Computed values

When Mg5S3SeTe (space group R3m) is calculated with MACE-MPA-0 (machine-learned potential), the bulk modulus is 49 GPa.
When Ir2 Zn1 Zr1 (space group No. 123) (under biaxial strain of -0.75% in the (110) plane) is calculated with r²SCAN, the lowest optical phonon at the zone centre (negative if imaginary) is 125.6 cm⁻¹.
When Cd1 Hg1 S4 Zn2 (space group No. 111) is calculated with vdW-DF-cx (remark: doubtful: the differences between the cells may be largely numerical noise or rounding), the lowest optical phonon at the zone centre (negative if imaginary) is 36.08 cm⁻¹.
When Ba1 Ga4 O8 Sr1 (space group No. 162) is calculated with rMS-RPBEl (remark: doubtful), the hole mass (harmonic mean over directions) is 3.251 m_e.
We ran rVV10 on Mg2Pb2SSe3 (space group P3m1) and found that its energy of formation is -0.81 eV per atom.
When Cl2 I4 Rb2 Zr1 (space group No. 12) (under biaxial strain of +0.5% in the (001) plane) is calculated with PET-OMAD-S (machine-learned potential), the energy relative to the unstrained cell is 0.158 meV/atom and the mean in-plane stress, positive in tension is 0.132 GPa.
When Al1 N2 Sc1 (space group No. 115) (under biaxial strain of +2% in the (001) plane) is calculated with HSE, the calculated band gap is 3.28 eV.
When Cs1 La2 O4 Rb1 (space group No. 187) (under biaxial strain of +3% in the (0001) plane) is calculated with r²SCAN+D3(BJ), the volume is 21.0 Å³ per atom.
We ran GGA-PBEsol on CuVO3 (space group Cm) and found that its volume is 14.9 Å³ per atom.
When Zn4Sn3GeN8 (space group P1) is calculated with HSE, the density is 6.446 g/cm³, the mean distance to the nearest neighbour is 1.987 Å, the lattice constant a is 5.390 Å, the lattice constant b is 5.749 Å, the lattice constant c is 6.670 Å and the mean distance from Ge to its 4 nearest neighbours is 1.876 Å.
When Ca5 O6 Sr1 (space group No. 12) is calculated with N12, the volume is 14.0 Å³ per atom.
When Ge1 Pb1 Si4 (space group No. 156) is calculated with GGA-PBEsol, the density of states within about 0.2 eV of the Fermi level is 0.142 states/eV per atom, the shear modulus (Hill average) is 37.13 GPa, the Young's modulus (Hill average) is 94.21 GPa, the elastic constant C11 is 117.5 GPa, the elastic constant C12 is 46.81 GPa and the elastic constant C13 is 35.56 GPa.
We ran GW (G₀W₀@HSE06) on Sc2 Se1 Te2 (space group No. 9) (strained +4.5% in shear between [010] and [001]) and found that its calculated smallest direct gap is 1.737 eV.
When Ni2 W1 (space group No. 71) is calculated with r²SCAN, the density is 13.73 g/cm³, the mean distance to the nearest neighbour is 2.533 Å, the lattice constant a is 2.636 Å, the lattice constant b is 3.608 Å, the lattice constant c is 7.660 Å and the mean distance from the W site to its 12 nearest neighbours is 2.584 Å.
When Ac2 O4 Zn1 (space group No. 139) is calculated with GGA-PBEsol, the elastic constant C13 is 103.7 GPa, the elastic constant C33 is 242.5 GPa, the elastic constant C44 is 66.70 GPa, the Poisson's ratio (Hill average) is 0.304, the longitudinal speed of sound in a polycrystal is 4.983 km/s and the transverse speed of sound in a polycrystal is 2.645 km/s.
When Ir1 Ti1 W2 (space group No. 131) is calculated with GGA-PBEsol, the volume is 15.2 Å³ per atom.
We ran PBEsol+D3(BJ) on rutile GeO2 and found that its calculated smallest direct gap is 1.439 eV. As measured, it has a band gap of 4.6 eV (rutile, single crystal, spectroscopic ellipsometry).
When As1 Ru1 Ta1 (space group No. 216) (under biaxial strain of +3% in the (111) plane) is calculated with evGW0@r²SCAN, the calculated band gap is 0.65 eV.
When Br3 I1 O2 V2 (space group No. 1) is calculated with rVV10, the volume is 22.7 Å³ per atom.
When La2CrCoO6 (space group R-3) is calculated with r²SCAN+rVV10 (remark: doubtful: the run may have ended in a false, metastable or unconverged electronic or spin state), the calculated band gap is 0.00 eV.
When Pt1 Rh3 (space group No. 65) is calculated with rev-vdW-DF2, the density of states within about 0.2 eV of the Fermi level is 1.578 states/eV per atom, the mean Fermi velocity is 3.977 10⁵ m/s and the energy relative to the I4/mmm structure is 13.26 meV/atom.
We ran GGA-PBEsol on K2 Na2 O4 Si1 (space group No. 12) and found that its volume is 13.6 Å³ per atom.
When Cl3 Sn1 Tl1 (space group No. 148) is calculated with r²SCAN+rVV10, the elastic constant C44 is 2.64 GPa.
When Al3 Ga2 Sb5 (space group No. 5) is calculated with r²SCAN, the shear modulus (Hill average) is 33.18 GPa, the Young's modulus (Hill average) is 82.92 GPa, the Poisson's ratio (Hill average) is 0.250, the Vickers hardness (empirical estimate) is 5.010 GPa and the longitudinal speed of sound in a polycrystal is 4.599 km/s.